Simulation summary

Na$_3$GaI$_4$ (I4/mmm, no. 139), (1 0 0) slab, d$_{slab}$ = 16.0 Å
functional: HSE12
calculated minimum direct band gap: 3.283 eV

Rb$_2$MnI$_6$ (Fm$\bar{3}$m, no. 225), (1 1 1) slab, d$_{slab}$ = 19.2 Å
functional: WC
remark: doubtful
electron work function: 5.41 eV

Cs2CeCl6 (Fm-3m), (111) surface, 18.3 Å film
functional: LDA
EA: 5.37 eV

Nb$_8$V (I4/mmm, no. 139)
functional: SevenNet-0 (machine-learned potential)
bulk elastic modulus: 175 GPa

rhombohedral BiFeO3 (R3c)
functional: PBEsol+SOC
largest atomic spin magnetic moment: 3.639 μB
highest atom-resolved orbital moment m$_L$ in absolute value: 0.025 μB
experiment: ordered moment 3.9 μB (for Fe, give or take 0.2, including the spin that spreads onto neighbouring oxygen, at 5 K, by inelastic neutron scattering, on a single crystal)

Ta$_2$WMoC$_4$ (P3m1, no. 156)
functional: HSE06
average DOS within approximately ±0.2 eV of the Fermi level: 0.329 states/eV per atom

MgIn$_2$ (P$\bar{6}$2m, no. 189), (10$\bar{1}$0) slab, d$_{slab}$ = 4.8 Å
functional: LDA
remark: doubtful: it includes the strain energy of another functional's geometry
specific surface energy: 0.70 J m-2

ordered In$_{0.5}$Ga$_{0.5}$P (R$\bar{3}$m, no. 166), (11$\bar{2}$0) slab, d$_{slab}$ = 4.0 Å
functional: r2SCAN
ionisation energy: 5.03 eV

CoCu$_2$Al, (11$\bar{2}$0)-cut slab, approximately 8 Å thick
functional: PBEsol
total magnetic moment per atom: 0.26 μB per atom

MgAl$_2$Se$_4$ (R$\bar{3}$m, no. 166), freestanding sheet, 2-layer stack
functional: r2SCAN+D4
calculated band gap E$_g$: 1.89 eV

ordered Pt$_3$Al$_{0.5}$Ga$_{0.5}$ (I$\bar{4}$2m, no. 121)
functional: BEEF-vdW
remark: doubtful: it includes the strain energy of another functional's geometry
mixing enthalpy with respect to I4/mcm Pt$_3$Al and I4/mcm Pt$_3$Ga: 2.075 meV/atom

FeRhS$_4$ (P2$_1$/c, no. 14), neutral S vacancy defect (VS) (next to 2 Fe, 1 Rh and 1 S), 24 atoms per supercell
functional: r2SCAN+SOC
average DOS within approximately ±0.4 eV of the Fermi level: 0.420 states/eV per atom

Mg$_2$IrZn$_2$ (C2/c, no. 15), (1 1 0) slab, d$_{slab}$ = 8.5 Å
functional: r2SCAN+D3(BJ)
average DOS within approximately ±0.2 eV of the Fermi level: 0.365 states/eV per atom

Na$_3$NbS$_2$Se$_2$ (Fmm2, no. 42), Bi on the Se site (BiSe), substitution level 1/8
functional: mBEEF
remark: doubtful: it includes the strain energy of another functional's geometry
substitution energy: 3.25 eV

RuPd$_5$GeSi$_2$ (Amm2, no. 38), neutral Si vacancy defect (VSi), vs. pure elements, 36 atoms/cell
functional: PET-OMat-S (machine-learned potential)
E$_f$: 2.69 eV

Fe$_3$Sn (P6$_3$/mmc, no. 194), (10$\bar{1}$0) slab, d$_{slab}$ = 4.6 Å
functional: HSE06
electron work function: 4.48 eV

K$_2$PbSSe (P2$_1$/m, no. 11)
functional: HSE06
minimum nearest-neighbour distance: 2.561 angstrom

RbTeS$_2$ (P1, no. 1)
functional: PBEsol
average electronic part of the relative permittivity: 7.417
long-wavelength index of refraction (isotropic average): 2.723

Zr$_2$Ge (I4/mcm, no. 140), (1 0 1) slab, d$_{slab}$ = 8.3 Å
functional: r2SCAN
average DOS within approximately ±0.2 eV of the Fermi level: 0.754 states/eV per atom

YRu$_2$GeSi (I4mm, no. 107), (1 0 0) slab, d$_{slab}$ = 8.3 Å
functional: LDA
remark: doubtful: it includes the strain energy of another functional's geometry
specific surface energy: 2.41 J m-2

V$_4$CrRh (P2/m, no. 10)
functional: r2SCAN
unit-cell parameter a: 4.153 angstrom
lattice parameter b: 4.168 angstrom
cell length c: 4.931 angstrom
mass density: 7.692 g/cm^3
mean nearest-neighbour distance: 2.551 angstrom
average distance from V to its 8 nearest neighbors: 2.558 angstrom

CoCuAl$_4$ (P3m1, no. 156)
functional: HSE12
average DOS within approximately ±0.4 eV of the Fermi level: 0.306 states/eV per atom
spin polarisation in the vicinity of the Fermi level: -9.76 %
largest atomic spin magnetic moment: 1.819 μB

Pd$_6$SiSb$_2$ (P$\bar{6}$2m, no. 189), (10$\bar{1}$0) slab, d$_{slab}$ = 18.1 Å
functional: r2SCAN
mean nearest-neighbour distance: 2.536 angstrom
slab thickness between the outermost nuclei: 16.18 angstrom
minimum nearest-neighbour distance: 2.390 angstrom

La$_6$Pd$_6$Ag$_6$Al$_{11}$Ga (Cmm2, no. 35)
functional: HSE06
average DOS within approximately ±0.4 eV of the Fermi level: 0.532 states/eV per atom